Simulation summary

Pb5SnS5Se [Pm], neutral Pb vacancy (site 5 of 5), 24-atom cell
functional: MN15-L
calculated width of the largest electronic gap close to E_F: 0.471 eV
calculated E_gap (HOMO-LUMO): 0.000 eV

BiCrF6 [R-3, rhombohedral]
functional: PBEsol
calculated width of the largest electronic gap close to E_F: 1.668 eV
calculated E_gap (HOMO-LUMO): 1.668 eV

NiAs-type magnesium telluride [P63/mmc, hexagonal]
functional: HISS
calculated width of the largest electronic gap close to E_F: 1.780 eV
calculated E_gap (HOMO-LUMO): 1.780 eV
experimental value: MgTe (phase not stated): band gap 3.5 eV (approximate value)

SbAuF6 [P-1]
functional: LDA
calculated width of the largest electronic gap close to E_F: 1.306 eV
calculated E_gap (HOMO-LUMO): 1.306 eV

zinc metasilicate (ZnSiO3) [R32, rhombohedral], neutral vacant oxygen site (2-fold site), periodic cell with 40 atoms
functional: PBEsol+D3(BJ)
calculated width of the largest electronic gap close to E_F: 2.232 eV
calculated E_gap (HOMO-LUMO): 2.232 eV

SrTa2V2O11 [Cm], Re substituting for Ta (site 2 of 2), 1 in 4
functional: r2SCAN+rVV10
calculated width of the largest electronic gap close to E_F: 1.668 eV
calculated E_gap (HOMO-LUMO): 0.000 eV

Ag4CdGe2S7 [Cc, monoclinic], substitutional phosphorus on the sulfur site (site 2 of 7), site fraction 1/14
functional: HSE06
calculated width of the largest electronic gap close to E_F: 0.958 eV
calculated E_gap (HOMO-LUMO): 0.958 eV
net magnetic moment of the simulation cell (spin only): 1 μ_B
max. atomic spin moment m_s: 0.329 μ_B

Li2TaO3 [C2/m]
functional: WC
calculated width of the largest electronic gap close to E_F: 2.463 eV
calculated E_gap (HOMO-LUMO): 0.294 eV

tetragonal lanthanum vanadate [I41/amd, tetragonal], substitutional strontium on the vanadium site, site fraction 1/6
functional: DD-PBE0
remark: doubtful
calculated width of the largest electronic gap close to E_F: 1.854 eV
experimental value: undoped LaVO4 (monoclinic monazite, P21/c): band gap 3.5 eV (powder)

ordered In0.625Al0.375Sb [Cm, monoclinic]
functional: HSE06
calculated width of the largest electronic gap close to E_F: 0.862 eV
calculated E_gap (HOMO-LUMO): 0.862 eV

chalcopyrite silver indium sulfide, substitutional titanium on the silver site, site fraction 1/8
functional: PBEsol
remark: doubtful: the moment doesn't fit the electron count, so bands are partly filled on this k-mesh
calculated width of the largest electronic gap close to E_F: 0.389 eV
calculated E_gap (HOMO-LUMO): 0.000 eV
experimental value: undoped AgInS2 (chalcopyrite, I-42d): band gap 1.9 eV

elpasolite K2LiAlH6, substitutional cobalt on the lithium site, site fraction 1/4
functional: WC
calculated width of the largest electronic gap close to E_F: 0.626 eV
calculated E_gap (HOMO-LUMO): 0.626 eV

CaY2ZrO6 [R3, rhombohedral], substitutional lanthanum on the yttrium site (site 2 of 2), site fraction 1/8
functional: RS-DDH
calculated width of the largest electronic gap close to E_F: 6.942 eV
calculated E_gap (HOMO-LUMO): 6.942 eV

tetragonal TlS [I4/mcm]
functional: AM05
calculated width of the largest electronic gap close to E_F: 0.575 eV
calculated E_gap (HOMO-LUMO): 0.575 eV
experimental value: band gap 1.1 eV (single crystal)

Mg3ZnS4 [P-43m], Se substituting for S, 1 in 16
functional: r2SCAN+rVV10
calculated width of the largest electronic gap close to E_F: 3.464 eV
calculated E_gap (HOMO-LUMO): 3.464 eV

In4GaAl2P7 [Imm2, orthorhombic]
functional: DD-r2SCANH
calculated width of the largest electronic gap close to E_F: 2.139 eV
calculated E_gap (HOMO-LUMO): 2.139 eV